{"formula": "Cs2LiScCl6", "sg": "#225", "xc": "r²SCAN+rVV10", "theoretical band gap Eg [eV]": 4.24}
{"formula": "Cu2HgS2", "sg": "#5", "xc": "r²SCAN", "average volume per atom [A^3/atom]": 19.7}
{"formula": "InVCl2F2", "sg": "P4/mmm", "xc": "r²SCAN+U", "average volume per atom [A^3/atom]": 20.9}
{"formula": "Ba2HgGe", "sg": "#225", "xc": "r²SCAN+rVV10", "mass per unit volume [g/cm³]": 6.79, "energy above the convex hull of competing phases [meV per atom]": 14, "E_coh [eV per atom]": 2.97, "density of states at the Fermi level [per eV per atom]": 0.05}
{"formula": "Cm3Pd2Ga5Al4", "sg": "Immm", "xc": "r²SCAN", "remark": "the magnetic order is undecided", "highest magnetic moment on any atom [μ_B]": 7.01, "magnetic polarization J [T]": 0.97, "abs(P(EF)) [%]": 9, "min(E_non-FM) − EFM [meV per magnetic atom]": 2}
{"formula": "BaHgSe2", "sg": "#26", "experiment": "volume = 30.76 Å³/atom (153 K, diffraction)", "xc": "r²SCAN+rVV10", "average volume per atom [A^3/atom]": 31.0}
{"formula": "Cs2MgMnF6", "sg": "P63mc", "xc": "r²SCAN+U", "average volume per atom [A^3/atom]": 16.5}
{"formula": "rutile FeF2", "experiment": "volume = 12.16 Å³/atom (diffraction)", "xc": "r²SCAN", "average volume per atom [A^3/atom]": 12.0}
{"formula": "SrPtAl4Si2", "sg": "#123", "xc": "GGA-PBE", "magnetization M [Bohr magnetons per atom]": 0.00}
{"formula": "ZrFe2Co3", "sg": "P6/mmm", "xc": "r²SCAN", "mass per unit volume [g/cm³]": 7.88, "energy above the convex hull of competing phases [meV per atom]": 117, "E_coh [eV per atom]": 5.00, "density of states at the Fermi level [per eV per atom]": 0.54}
{"formula": "Cs2NiFeO4", "sg": "#36", "xc": "r²SCAN+U", "heat of formation [eV per atom]": -1.47}
{"formula": "SrAg2SiS4", "sg": "#121", "xc": "HSE06", "average volume per atom [A^3/atom]": 22.2}
{"formula": "CaIr4Be2Zn2", "sg": "I4/mmm", "xc": "r²SCAN", "average volume per atom [A^3/atom]": 14.5}
{"formula": "Tl2Mn(TeO3)2", "sg": "#166", "xc": "r²SCAN", "heat of formation [eV per atom]": -1.17}
{"formula": "Rb2PdSe2S4", "sg": "#84", "xc": "HSE06", "theoretical Eg^dir [eV]": 2.25}
{"formula": "Sr3NiRu2O9", "sg": "P-3c1", "xc": "HSE06", "theoretical band gap Eg [eV]": 2.47}
{"formula": "layered perovskite K2ZnF4", "xc": "PBE0", "magnetization M [Bohr magnetons per atom]": 0.00}
{"formula": "VMoBr6", "sg": "#174", "xc": "r²SCAN+rVV10", "magnetization M [Bohr magnetons per atom]": 0.00}
{"formula": "Cu2MgS2", "sg": "#164", "xc": "HSE06", "magnetization M [Bohr magnetons per atom]": 0.00}
{"formula": "cubic MoC", "sg": "#225", "xc": "r²SCAN", "magnetization M [Bohr magnetons per atom]": 0.00}
{"formula": "CeCo4Ga", "sg": "#187", "xc": "r²SCAN", "heat of formation [eV per atom]": -0.12}
{"formula": "TlFeO3", "sg": "P63/mmc", "experiment": "TlFeO3 (Pnma): volume = 11.28 Å³/atom (diffraction)", "xc": "r²SCAN+rVV10", "average volume per atom [A^3/atom]": 12.4}
{"formula": "NaGaS2", "sg": "#15", "xc": "vdW-DF3-opt2", "theoretical Eg^dir [eV]": 2.60}
{"formula": "Mn4Ni3CuP4", "sg": "P-43m", "xc": "r²SCAN", "mass per unit volume [g/cm³]": 5.83, "energy above the convex hull of competing phases [meV per atom]": 168, "E_coh [eV per atom]": 4.10, "density of states at the Fermi level [per eV per atom]": 0.21}